Simulation summary

| Formula | Space group | observed | Functional | Result |
|---|---|---|---|---|
| tetragonal K2Ce(PO4)2 | I4_1/amd | K2Ce(PO4)2 (P21/c): band gap = 2.46 eV (optical absorption) | r2SCAN meta-GGA | calculated minimum direct band gap 1.81 eV |
| orthorhombic barium gadolinium indium telluride Ba2GdInTe5 | Cmc2_1 | volume = 35.32 Å³/atom (153 K, diffraction) | DFT (PBEsol) | cell volume per atom 35.1 Å^3/atom |
| hexagonal WC | P-6m2 | formation enthalpy = -37.5 kJ/mol (simple hexagonal, 298 K) | HSE06+D3 | E_f -0.22 eV atom⁻¹ |
| Zr3Al | Pm-3m | a = 4.37 Å (L1_2) | rVV10 | lattice parameter a 4.398 Å |